Simulation summary

With r2SCAN, we obtain for Ti19N20 (space group P4/mmm) an atomic volume of 9.9 Å³/atom.
Calculations on rhombohedral AlSr3LiSb2Se2 (space group R3m) with r2SCAN+rVV10 yield an atomic volume of 28.9 Å³/atom.
Calculations on rhombohedral Ba5Ag2TeO14P2 (space group R-3m) with r2SCAN yield an atomic volume of 15.3 Å³/atom.
With r2SCAN, we obtain for Ag8Ir8O27 (space group R3m) an atomic volume of 11.9 Å³/atom.
Calculations on hexagonal TiZn2ON2 (space group P6_3mc) with HSE06 yield an atomic volume of 11.9 Å³/atom.
With r2SCAN, we obtain for tetragonal HfScN2 (space group P4/mmm) an atomic volume of 11.4 Å³/atom.
With r2SCAN+U, we obtain for monoclinic PdCu16La15O48 (space group Cm) an atomic volume of 11.6 Å³/atom.
With r2SCAN+rVV10, we obtain for Pb2TeF2 (space group I4/mmm) an atomic volume of 22.2 Å³/atom.
Calculations on tetragonal AlGa2Sc (space group P4/mmm) with r2SCAN yield an atomic volume of 16.8 Å³/atom.
With r2SCAN, we obtain for rhombohedral TlBO2 (space group R-3) an atomic volume of 16.6 Å³/atom. Experiment gives TlBO2 (P41) a volume of 15.91 Å³/atom (diffraction).
Calculations on trigonal Mg32TeSe25S6 (space group P3m1) with r2SCAN yield an atomic volume of 25.8 Å³/atom.
Calculations on tetragonal Ti2BiNaO6 (space group I4mm) with r2SCAN yield an atomic volume of 12.6 Å³/atom.